First-principles data

Q: What does OFR2 give for In2Al2P3As in P-4m2, no. 115?
A: The average volume per atom is 23.3 Å3/atom.

Q: What does DFT-HSE06 give for HfRh2Cu in P4/mmm, no. 123?
A: The average volume per atom is 14.6 Å3/atom.

Task: estimate the DFT-HSE06 result for Nb5Mo3 in P4/mmm.
Answer: average volume per atom 16.7 Å3/atom

Task: estimate the DFT-PBEsol result for GaBiO4 in Cmmm.
Answer: average volume per atom 11.9 Å3/atom

Q: What does DFT-r2SCAN give for Sc3Au2Zn3 in P-62m, no. 189?
A: The average volume per atom is 18.8 Å3/atom.

Q: What does PET-OMAD-S (machine-learned potential) give for MgTi2O5 in Cmcm?
A: The average volume per atom is 13.0 Å3/atom.
In experiments on it, the volume is 11.37 Å³/atom (diffraction).

Task: estimate the r2SCAN+D3(BJ) result for CsH2I in Pmmn, no. 59.
Answer: average volume per atom 30.6 Å3/atom

Q: What does HSEsol give for ordered Ba0.5Ca0.5Y2 in P4/mmm, no. 123?
A: The average volume per atom is 37.4 Å3/atom.